First-principles data

We ran PBEsol on βII-VLi₃O₄ (+1.5% biaxial strain in the (001) plane) and found that its volume is 10.7 Å³/atom. In experiments on unstrained VLi3O4 (Pmn21), the volume is 10.65 Å³/atom (diffraction).
We ran PBE on Sn4S5Se3 in R3m (-1.6% biaxial strain in the (0001) plane) (remark: doubtful) and found that its hole mass (harmonic mean over directions) is 0.619 m_e.
When ordered Zr₀.₇₅Ti₀.₂₅SSe in P3m1 is calculated with PBE+D3(BJ) (remark: doubtful: the k-mesh, or the interpolation on it, may be too coarse), the lowest optical phonon at the zone centre (negative if imaginary) is -51.80 cm⁻¹.
We ran PBEsol on Zr2N2O in I4/mmm and found that its lowest optical phonon at the zone centre (negative if imaginary) is 160.7 cm⁻¹.
We ran PBEsol on Hf₃GeO₈ in Immm and found that its calculated band gap is 2.24 eV.
When RuZrPb₂O₆ in Pmm2 is calculated with PBE, the density of states within about 0.2 eV of the Fermi level is 0.295 states/eV per atom, the spin polarisation near the Fermi level is -51.23 % and the largest spin moment on one atom is 1.337 μB.
When TaSi₅C₆ in P3m1 is calculated with PBE, the density is 4.889 g/cm³, the mean distance to the nearest neighbour is 1.917 Å, the lattice constant a is 3.134 Å, the lattice constant c is 15.71 Å and the mean distance from the Ta site to its 4 nearest neighbours is 2.075 Å.
We ran MACE-MPA-0 (machine-learned potential) on NbTaSrBa₃S₉ in P3m1 and found that its formation energy is -1.50 eV/atom.
We ran r²SCAN on AlCu₆Ir in R3̄m (-1% biaxial strain in the (0001) plane) and found that its volume is 12.1 Å³/atom.
We ran PBEsol on Sc₂AsPO₈ in I4̄m2 (+1.5% biaxial strain in the (001) plane) and found that its volume is 11.3 Å³/atom.
We ran LDA on NaYAsBr in R3m (+1% biaxial strain in the (0001) plane) and found that its lattice constant a is 4.164 Å, its lattice constant c is 20.44 Å, its density is 4.328 g/cm³, its mean distance to the nearest neighbour is 2.851 Å, its shortest distance from Y to its first shell of neighbours is 2.732 Å and its longest distance from Y to its first shell of neighbours is 3.055 Å.
We ran PBE on Al₂Mg₃N₄ in C2/c (+2.4% uniaxial strain along [100]) and found that its electron effective mass is 0.26 m_e.
When Ge₂SbGaTe₅ in P3m1 (+1.2% biaxial strain in the (0001) plane) is calculated with rev-vdW-DF2 (remark: doubtful: the k-mesh, or the interpolation on it, may be too coarse), the density of states within about 0.2 eV of the Fermi level is 0.266 states/eV per atom.
When ordered WSnS₃.₅Se₀.₅ in Cm is calculated with PBE+D3(BJ), the mean distance from the Sn site to its 6 nearest neighbours is 2.693 Å.
When ordered Cd₀.₂₅Zn₀.₇₅S₀.₅Se₀.₅ in R3m is calculated with PBEsol, the calculated smallest direct gap is 1.212 eV.
We ran rev-vdW-DF2 on MoTiTe₄ in P3̄m1 (-3% biaxial strain in the (0001) plane, other dimensions held) and found that its density of states within about 0.4 eV of the Fermi level is 0.506 states/eV per atom and its mean in-plane stress, positive in tension is -3.834 GPa.
We ran LDA on ordered GaTe₀.₂₅Se₀.₇₅ in P3m1 (+2.25% shear strain between [1-100] and [0001]) (remark: doubtful: the gap is so narrow that the bands may be inverted) and found that its hole mass (harmonic mean over directions) is 0.095 m_e.
We ran rev-vdW-DF2 on PdPtSe₂S₂ in P2₁ (+1.5% uniaxial strain along [100]) (remark: doubtful: the gap is so narrow that the bands may be crossed or inverted) and found that its calculated band gap is 0.03 eV.
We ran PBEsol on Fe3GaB in Pm-3m (spins alternating (111) planes) and found that its volume is 10.9 Å³/atom.
We ran PET-OMAD-S+D3(BJ) (machine-learned potential) on Ga4TeSeS2 in P3m1 and found that its formation energy is -0.51 eV/atom.
We ran LDA on GaN in P6₃/mmc and found that its calculated band gap is 1.49 eV. Experimentally, GaN (hexagonal, P63mc) has a band gap of 3.4 eV.
We ran LDA on B2NSb in P-6m2 and found that its formation energy is 1.55 eV/atom.
We ran PBEsol on monoclinic YLiO₂ in P2₁/c and found that its electron effective mass is 0.48 m_e.
We ran SevenNet-0 (machine-learned potential) on Cu₂AgPt in C2/m (remark: without LO-TO splitting) and found that its highest zone-center phonon is 218 cm-1.